DFT results

SbSeI [Pnma]; r2SCAN; enthalpy of formation -0.36 eV per atom [experimental value: formation enthalpy = -77.31 kJ/mol (powder, 298 K, electromotive force)]
Na2O2 [P-62m]; LDA; enthalpy of formation -1.29 eV per atom [experimental value: formation enthalpy = -510.9 kJ/mol (298 K)]
hexagonal YInO3 [P6_3cm]; r2SCAN0; calculated bandgap 4.69 eV [experimental value: band gap = 3.8 eV (powder, diffuse reflectance edge)]
Sc3CrO6 [R-3]; vdW-DF-cx (remark: without LO-TO splitting); highest Γ-point phonon frequency 680 cm-1
A-La2O3; rev-vdW-DF2; bulk modulus B0 119 GPa [experimental value: bulk modulus = 113 GPa (A-type hexagonal)]
LiH [Fm-3m]; HSEsol; elastic modulus C33 91.6 GPa; elastic modulus C44 51.1 GPa; elastic modulus C66 51.1 GPa [experimental value: C44 = 46.2 GPa (NaCl type, single crystal, 298 K, 7Li isotope, ultrasonic)]
wolframite InTaO4 [P2/c]; HSEsol; calculated smallest direct gap 5.57 eV
HfAu3 [Pmmn]; BEEF-vdW; enthalpy of formation -0.41 eV per atom
rock-salt SrO [Fm-3m]; LDA; G_iso 64.1 GPa; polycrystalline elastic modulus E 160 GPa; effective isotropic Poisson ratio 0.245; elastic modulus C11 209 GPa; elastic modulus C12 52.2 GPa; elastic modulus C13 52.2 GPa [experimental value: shear modulus = 58.7 GPa, Young's modulus = 143 GPa (cubic, 293 K, polycrystal average from single-crystal data), Poisson's ratio = 0.235 (isotropic average of measured elastic constants), C11 = 160.1 GPa (rock salt, single crystal), C12 = 42 GPa (single crystal, 200 K)]
BaMnF4 [Cmc2_1]; r2SCAN; G_iso 23.3 GPa; polycrystalline elastic modulus E 61.5 GPa; effective isotropic Poisson ratio 0.322; elastic modulus C11 140 GPa; elastic modulus C12 40.8 GPa; elastic modulus C13 59.7 GPa
omega-WB2; optB86b-vdW; elastic modulus C33 682 GPa; elastic modulus C44 222 GPa; elastic modulus C66 223 GPa
C14 HfMn2 [P6_3/mmc]; r2SCAN; spin contribution to the Hf magnetic moment 0.23 Bohr magnetons; spin contribution to the Mn magnetic moment 3.19 Bohr magnetons
c-Si, using the r²SCAN-relaxed structure; LC-ωPBE; calculated bandgap 5.28 eV [experimental value: band gap = 1.17 eV (0 K)]
zinc-blende InSb [F-43m]; HSE06+D3; G_iso 24.9 GPa; polycrystalline elastic modulus E 64.1 GPa; effective isotropic Poisson ratio 0.289; elastic modulus C11 71.8 GPa; elastic modulus C12 40.0 GPa; elastic modulus C13 40.0 GPa [experimental value: shear modulus = 24.2 GPa (zincblende, isotropic polycrystal average), Young's modulus = 61.9 GPa (zincblende, isotropic polycrystal average), Poisson's ratio = 0.27 (sphalerite), C11 = 67.2 GPa (ZnS type, single crystal, adiabatic), C12 = 36.7 GPa (zincblende, 298 K)]
Sr2Nb2O7 [Cmc2_1]; B3LYP; calculated bandgap 4.56 eV [experimental value: band gap = 3.9 eV (layered perovskite)]
chalcopyrite CdSnP2 [I-42d]; vdW-DF-cx; enthalpy of formation -0.06 eV per atom [experimental value: formation enthalpy = -89.8 kJ/mol]
Ta3N5 [Cmcm], using the r²SCAN-relaxed structure; QSGW; calculated bandgap 2.68 eV
γ-CuBr [F-43m], using the r²SCAN-relaxed structure; LC-ωPBE; calculated smallest direct gap 7.07 eV [experimental value: band gap = 2.94 eV (298 K)]
CaFeSi2O6 [C2/c]; r2SCANh; bulk modulus B0 120 GPa [experimental value: bulk modulus = 118 GPa (single crystal, single-crystal X-ray P-V data to 9.97 GPa)]
CsCeCdSe3 [Cmcm]; revTPSS; net magnetic moment μ 0.17 μ_B/atom
L21 Ni2NbGa; BEEF-vdW; volume per atom 13.6 Å^3/atom
delafossite CuInO2; r2SCAN+rVV10; a-axis length 3.292 Å; lattice parameter c 17.303 Å [experimental value: a = 3.292, c = 17.388 Å (delafossite)]
rhombohedral Bi2Te3, using the r2SCAN-rVV10 relaxed structure; HSE06; calculated bandgap 0.85 eV [experimental value: band gap = 0.13 eV (trigonal)]
ZrSi2 [Cmcm]; MS2; bulk modulus B0 131 GPa